Calculations on ordered Sn0.5Ge0.5S (space group P21/m) with HSE06@PBE yield a calculated direct gap E_g,dir of 1.532 eV.

Calculations on As1 N2 V6 (space group P312) with PET-OMAD-S (machine-learned potential) yield a C11 of 213.3 GPa, a C12 of 205.8 GPa, a C13 of 180.7 GPa, a C33 of 309.4 GPa and a C44 of 119.7 GPa.

Calculations on zinc-blende GaAs (space group F-43m) (+2% biaxial strain in the (001) plane) with GFN1-xTB (tight binding) yield a mean atomic volume of 24.5 Å3/atom. When unstrained GaAs (F-43m) is measured, the volume is 22.59 Å³/atom (diffraction).

With DFT (PBE), we obtain for Ag1 Bi1 Cl1 Sb1 (space group R3m) (pressurized to 1 GPa) a lattice constant a of 4.206 Å, a c-axis lattice parameter of 26.32 Å, a volumetric mass density of 5.858 g/cm³, a mean nearest-neighbor separation of 2.722 Å and a ⟨d_NN⟩ (Ag site, 4-fold coordination) of 2.639 Å.

Calculations on hexagonal yttrium disilicide (ε_biax = +3% in the (0001) plane) with DFT (PBEsol) yield a lowest zone-center optical phonon frequency (negative if imaginary) of 158.2 cm-1.

With DFT (PBE), we obtain for ordered InAs0.625Sb0.375 (space group Pmm2) (Pmm2 ordered phase, 54% dissimilar pairs) a mean atomic volume of 32.2 Å3/atom.

Calculations on cubic BaPbO3 (space group Pm-3m) with DFT (PBEsol) yield a D(E) averaged from about 0.2 eV below to about 0.2 eV above E_F of 0.134 states/eV per atom.

Calculations on hexagonal cadmium sulfide (+2% equibiaxial strain in (10-10), other strain components zero) with DFT (PBEsol) yield a calculated band gap of 0.95 eV. In the lab, unstrained CdS (wurtzite, P63mc) shows a band gap of 2.5 eV.

With MACE-MPA-0 (machine-learned potential), we obtain for Cd1 F1 Mg1 N1 (space group P3m1) (pressurized to 3 GPa) a mean atomic volume of 15.5 Å3/atom.

Calculations on potassium thioantimonate (K3SbS4) (space group R3c) with PET-OMAD-S+D3(BJ) (machine-learned potential) yield a Debye temperature derived from elastic moduli of 207.4 K.

Calculations on Gd1 La1 O2 S1 (space group P3m1) (ε_[11-20] = -3%, uniaxial) with DFT (PBE) yield a highest spin magnetic moment among all atomic sites of 6.772 μB, a total energy per atom referenced to zero strain of 6.898 meV per atom and a uniaxial stress σ (positive in tension) of -3.876 GPa.

With DFT (PBE), we obtain for ordered Ge0.7Si0.3 (space group R3m) a CBM effective mass of 0.04 mₑ.

Calculations on I2 Nb1 Se16 Ta3 (space group F222) (ε_[001] = -1%, uniaxial) with PET-OMat-S+D3(BJ) (machine-learned potential) yield a mean atomic volume of 25.1 Å3/atom.

Calculations on B4 magnesium sulfide with AM05 yield a VRH shear modulus G of 18.65 GPa, an E_Hill of 50.38 GPa, a C11 of 84.38 GPa, a C12 of 47.85 GPa and a C13 of 41.76 GPa.

Calculations on Al1 Ga2 In1 O6 (space group R3) with HSE06@PBE yield a calculated band gap of 4.33 eV.

Calculations on Nb1 Se4 Tl3 (space group I-43m) with PET-MAD-S 1.6 (machine-learned potential) yield a mean atomic volume of 31.6 Å3/atom.